Within DFT-PBEsol, RhMn in Pm3̄m, #221 is found to have an atomic volume of 13.3 Å³ per atom. Measurements on RhMn (Pm-3m) find a volume of 14.20 Å³/atom (diffraction).
Within DFT-r2SCAN, Fe substituting for Cu in theta-CuGa2 in P4/mmm (1 in 8) is found to have a density of states within about 0.4 eV of the Fermi energy of 0.275 states/eV per atom.
Within DFT-PBEsol, an ultrathin sheet of InBiS₃ is found to have a lattice constant a of 3.888 angstrom and a thickness between the outermost atoms of 6.267 angstrom.
Within SevenNet-l3i5 (machine-learned potential), an ultrathin sheet of ReMoS₄ in Cm, #8 (number of layers: 1) (remark: doubtful: it includes the strain energy of another functional's geometry) is found to have a formation energy from the elements of -0.66 eV/atom.
Ge3ZnO4 in Pmm2 was studied in rVV10, where its atomic volume equals 15.6 Å³ per atom.
A neutral N vacancy (next to 4 Hf and 2 Zr) in Hf3ZrN4 in Pm-3m (32-atom cell, from the pure elements) was studied in DFT-PBEsol, where its formation enthalpy equals 3.48 eV.
Within DFT-PBE, the (110) surface of Li2ScAg2 in C2/m (10.4 Å film) is found to have a work function Φ of 2.75 eV.
Within AM05, PbGe(112̄0) in P3m1, #156 (7.8 Å thick layer) is found to have a theoretical bandgap energy of 0.00 eV.
Within optB88-vdW, Ge₃C(112̄0) in P3m1, #156 (5.5 Å thick layer) (remark: doubtful: it includes the strain energy of another functional's geometry) is found to have a surface energy γ of 0.53 J/m².
Within DFT-PBEsol, KCs₅Te₂H₂ in I4/mmm, #139 is found to have a harmonic mean of the directional hole effective masses of 0.538 m_e, a G_VRH of 9.88 GPa, a Hill-averaged Young's modulus of 23.85 GPa, a frequency of the highest optical mode at Γ in the computed cell of 785.8 1/cm, a Hill-averaged Poisson ratio of 0.207 and a longitudinal sound velocity v_l (polycrystalline) of 2.497 km s⁻¹.
Cl replacing Se (next to 3 Mo) in MoTaS₂Se₂ in R3m, #160 (substituted fraction x = 1/8) was studied in PBE+D3(BJ), where its ΔE_sub equals 0.35 eV.
Hg₈Cd₂S₈TeSe in Pm, #6 was studied in DFT (LDA), where its formation energy from the elements equals -0.32 eV/atom.